DFT results

At the MACE-MPA-0 (machine-learned potential) level, ordered CsTlBr₁.₅Cl₁.₅ (Fmm2) shows a volume of 39 Å³/atom.
According to SCAN, L12 TiCo3 (Pm-3m) (remark: doubtful) has a volume of 12 Å³/atom. In experiments on it, the volume is 11.80 Å³/atom (diffraction).
According to r²SCAN+D3(BJ), CdSnO₂ (P4/nmm) (P = 1.5 GPa) has a volume of 15 Å³/atom.
At the PBE+D3(BJ) level, In4SeS3 (P-3m1) (-1% biaxial strain in the (0001) plane) shows a volume of 27 Å³/atom.
According to vdW-DF-C09, Sn5STe4 (I4/mmm) has a volume of 31 Å³/atom.
At the SevenNet-l3i5 (machine-learned potential) level, YbMg₂SbBi (P3m1) shows a volume of 30 Å³/atom.
According to SevenNet-l3i5 (machine-learned potential), BaFe₂HfO₆ (R3) (-2% equibiaxial strain in (10-10)) has a volume of 13 Å³/atom.
At the PET-OMAD-S (machine-learned potential) level, Co2ZrSi6 (P-3m1) (-1% biaxial strain in the (11-20) plane) shows a volume of 14 Å³/atom.
According to MEAM (force field), D022 VNi₃ (I4/mmm) has a volume of 12 Å³/atom. Experimentally, it has a volume of 11.31 Å³/atom (diffraction).
According to GGA-PBEsol, ordered Mg₀.₂₅Zn₀.₇₅O (P3m1) (+2% equibiaxial strain in (0001)) has a volume of 12 Å³/atom.
According to PET-OMat-S (machine-learned potential), HfTi₂Si₃ (Cmmm) (P = 12 GPa) has a volume of 14 Å³/atom.
At the GGA-PBE level, O3-potassium chromium disulfide (spin-restricted) shows a volume of 19 Å³/atom. When KCrS2 (R-3m) is measured, the volume is 19.99 Å³/atom (diffraction).
At the DFT-LDA level, pyrargyrite silver thioantimonite (R3c) shows a volume of 20 Å³/atom. Experimentally, it has a volume of 21.94 Å³/atom (diffraction).
According to PET-OMat-S (machine-learned potential), MoCr₂Si₆ (C222) (+1% equibiaxial strain in (001)) has a volume of 13 Å³/atom.
At the GGA-PBE level, ZrSnS₂Se₂ (C2) (ε_[010] = +1.5%, uniaxial) shows a volume of 33 Å³/atom.
At the BLYP level, ordered Sc₀.₄In₀.₄Ga₀.₂N (R3m) (+1.5% equibiaxial strain in (0001)) shows a volume of 13 Å³/atom.